First-principles data

Q: What does PET-OMat-S (machine-learned potential) give for hexagonal Cd-Na compound Cd2Na in P63/mmc, no. 194 (under 6 GPa pressure)?
A: The cell volume per atom is 20.9 Å3/atom.

Q: What does PET-OMat-S+D3(BJ) (machine-learned potential) give for Ag3AsSe3 in R3c?
A: The cell volume per atom is 22.1 Å3/atom.
Experimentally, it has a volume of 23.06 Å³/atom (diffraction).

Task: estimate the LDA result for Bh-ordered CoPt (under 2 GPa pressure).
Answer: net magnetic moment μ 1.08 μB/atom
When CoPt (tetragonal, P4/mmm) at ambient pressure is measured, the saturation moment per atom is 1.18 μB (low temperature).

Task: estimate the PBEsol result for BaCaF4 in R-3m (-0.75% biaxial strain in the (11-20) plane).
Answer: electron effective mass m* 0.50 mₑ

Q: What does rigid-ion Morse (force field) give for rhombohedral magnesium zinc oxide (Mg2Zn3O5) in R3m, no. 160 (-2.4% biaxial strain in (0001), no Poisson relaxation)?
A: The ΔE vs. the undeformed cell is 14.38 meV atom⁻¹ and the mean in-plane normal stress in the tension-positive convention is -8.576 GPa.

Q: What does PBE give for a freestanding sheet of WSSe (remark: doubtful)?
A: The work function φ is 4.81 eV.

Task: estimate the PBE result for tetragonal Ba2Mn2OSe2F2 in I4/mmm, no. 139 (ferromagnetic) (remark: doubtful: so small a gap may close between the k-points).
Answer: calculated band gap 0.08 eV

Q: What does r2SCAN give for tetragonal hafnium niobium oxide (Hf3NbO8) in P-4m2, no. 115 (+1.6% biaxial strain parallel to (110))?
A: The ΔE vs. the undeformed cell is 6.479 meV atom⁻¹ and the mean in-plane normal stress in the tension-positive convention is 6.079 GPa.

Task: estimate the MACE-MPA-0 (machine-learned potential) result for rhombohedral gallium aluminum nitride (Ga3AlN4) in R-3m, no. 166.
Answer: elastic constant C44 102.8 GPa, isotropic Poisson ratio (VRH) 0.258, vL (polycrystal) 7.608 km/s, polycrystalline shear wave velocity 4.346 km/s and elastic-constant Debye temperature TD 681.9 K

Task: estimate the PBE result for TiZrCu in I4mm.
Answer: cell volume per atom 17.5 Å3/atom

Q: What does PBE give for rutile (TiO2)?
A: The formation enthalpy is -3.09 eV per atom.
As measured, TiO2 (P42/mnm) has a formation enthalpy of -942 kJ/mol (rutile, 298 K).

Task: estimate the PBE result for Suzuki-type Li6FeCl8.
Answer: density 2.308 g/cm3, mean nearest-neighbour distance 2.532 Å, lattice parameter a 10.31 Å and mean Fe-site bond distance (CN = 6) 2.479 Å
Measurements on it find a = 10.311 Å (neutron powder diffraction).

Q: What does PBE give for tetragonal strontium lead zirconium oxide (SrPbZr2O6) in I-42m, no. 121 (remark: doubtful: it includes the strain energy of another functional's geometry)?
A: The formation enthalpy is -2.90 eV per atom.

Q: What does GW (G₀W₀@PBE) give for tetragonal PbTiO3 in P4mm, no. 99?
A: The calculated minimum direct band gap is 3.798 eV.

Task: estimate the PBE result for orthorhombic tin molybdenum oxide (SnMoO4) in Cmmm, no. 65.
Answer: cell volume per atom 12.2 Å3/atom

Task: estimate the PET-OMat-S (machine-learned potential) result for tetragonal Mn-Cu-Zn-Al compound MnCuZnAl in P4mm, no. 99 (applied [100]–[001] shear of +2.25%).
Answer: ΔE vs. the undeformed cell 1.935 meV atom⁻¹ and shear stress component 2.094 GPa

Task: estimate the PBE result for trigonal lanthanum lutetium aluminum oxide (LaLuAl2O6) in P-3m1, no. 164.
Answer: cell volume per atom 12.5 Å3/atom

Task: estimate the LDA result for a freestanding sheet of GeBiSbTe4 (remark: doubtful).
Answer: electron affinity χ 4.18 eV

Task: estimate the SevenNet-0 (machine-learned potential) result for rhombohedral vanadium nickel silicide (VNi4Si10) in R-3m, no. 166.
Answer: K0 140 GPa

Q: What does PBE+D3(BJ) give for ScSbSeTe2 in P21/m (-4.5% biaxial strain in the (001) plane, other dimensions held) (remark: doubtful)?
A: The electron effective mass m* is 1.01 mₑ.

Task: estimate the EAM (force field) result for orthorhombic Fe-Ni compound Fe2Ni5 in Immm, no. 71.
Answer: cell volume per atom 11.1 Å3/atom

Q: What does optB88-vdW give for rock-salt ScN?
A: The electronic DOS in a window of about ±0.2 eV centered on the Fermi energy is 0.018 states/eV per atom, the shear modulus (VRH average) is 161.6 GPa, the Young's modulus E in the Hill approximation is 384.8 GPa, the elastic constant C11 is 411.5 GPa, the elastic constant C12 is 105.0 GPa and the elastic constant C44 is 167.5 GPa.

Q: What does PET-OMAD-S (machine-learned potential) give for monoclinic Ge8Se7Te in C2/m, no. 12 (remark: without LO-TO splitting)?
A: The highest phonon wavenumber at q = 0 (without LO–TO splitting) is 178 cm^-1.

Q: What does MACE-MPA-0 (machine-learned potential) give for tetragonal Ni-Cu compound Ni2Cu in I4/mmm, no. 139 (+2% biaxial strain parallel to (001))?
A: The ΔE vs. the undeformed cell is 5.043 meV atom⁻¹ and the mean in-plane normal stress in the tension-positive convention is 3.392 GPa.